[HSE06] Ruddlesden-Popper SrLa2Al2O7: calculated band gap = 4.40 eV
[r2SCAN+D4] VSe5 (Cmcm): calculated band gap = 0.00 eV
[r2SCAN+rVV10] ordered Mg0.2Cd0.8Te (I-4m2): calculated band gap = 1.46 eV
[HSE06+D3] SrSb2F12 (P-4m2): calculated band gap = 7.67 eV
[HSE06] Ba24Nb15SbO64 (R3m): calculated band gap = 5.68 eV
[optB86b-vdW] (NO2)8Sb7(AsF6)F42 (Immm): calculated band gap = 3.24 eV
[DD-r2SCANH with spin-orbit coupling] TlCu11Nb4Te16 (I-42m): calculated band gap = 1.18 eV
[HSE06] rubidium carbonate (P2_1/c): calculated band gap = 5.31 eV
[HSE06] CaLa2TiO6 (P2_1/c): calculated band gap = 5.02 eV
[r2SCAN+rVV10] NaZnSb (P63/mmc): calculated band gap = 1.05 eV
[HSE06] ordered CaTe0.75S0.25 (P4/mmm): calculated band gap = 2.29 eV
[HSEsol] geikielite (magnesium titanate) (R-3): calculated band gap = 5.40 eV; vs observed: band gap 3.7 eV (298 K)
[HSE06] tin telluride (Pnma): calculated band gap = 0.47 eV; vs observed: SnTe (Fm-3m): band gap 0.3 eV (0 K)
[HSE06] In6WO12 (R-3): calculated band gap = 3.77 eV
[r2SCAN+rVV10] Sc5SbTe5 (C2/m): calculated band gap = 0.00 eV
[HSE06] PdHf6Mo11O48 (Cm): calculated band gap = 2.36 eV
[DD-RSH-CAM with spin-orbit coupling] CsNb3O8 (P2_1/m): calculated band gap = 6.65 eV
[r2SCAN] BaPt2In3 (P6/mmm): calculated band gap = 0.00 eV
[HSE06] SmBi3O6 (R3) (remark: 4f levels left out): calculated band gap = 3.35 eV
[HSE06] Ba2Sc2O5 (Pbam): calculated band gap = 4.19 eV
[r2SCAN] Sc6CoNi2 (I4/mcm): calculated band gap = 0.00 eV
[HSE06] HfSe2 (R-3m): calculated band gap = 1.15 eV; vs observed: HfSe2 (P-3m1): band gap 1.0 eV (295 K, scanning tunnelling spectroscopy)
[HSE06] NaInTe2 (R-3m): calculated band gap = 0.52 eV
[G0W0 with spin-orbit coupling] silicon monoselenide (Cmc2_1): calculated band gap = 1.14 eV
[an optimally tuned hybrid with spin-orbit coupling] Hg2SnSe4 (I-4): calculated band gap = 0.97 eV
[an optimally tuned hybrid with spin-orbit coupling] K4CdAs2 (R-3m): calculated band gap = 1.72 eV
[HSE06] ordered CdGeAs1.5P0.5 (C2): calculated band gap = 0.74 eV
[r2SCAN+rVV10] gallium nitride: calculated band gap = 2.36 eV; vs observed: band gap 3.34 eV
[HSE06] luzonite-type In0.75Ga0.25As (P-43m): calculated band gap = 0.50 eV; vs observed: In0.75Ga0.25As (alloy, F-43m): band gap 0.57 eV (12 K, band-to-band photoluminescence peak)
[r2SCANh] SrMg7Zn8Si16As32 (I-4): calculated band gap = 1.90 eV
[HSE06] potassium magnesium carbonate (R-3m): calculated band gap = 6.17 eV
[HSE06] LiZn2GaSe4 (I-42m): calculated band gap = 2.75 eV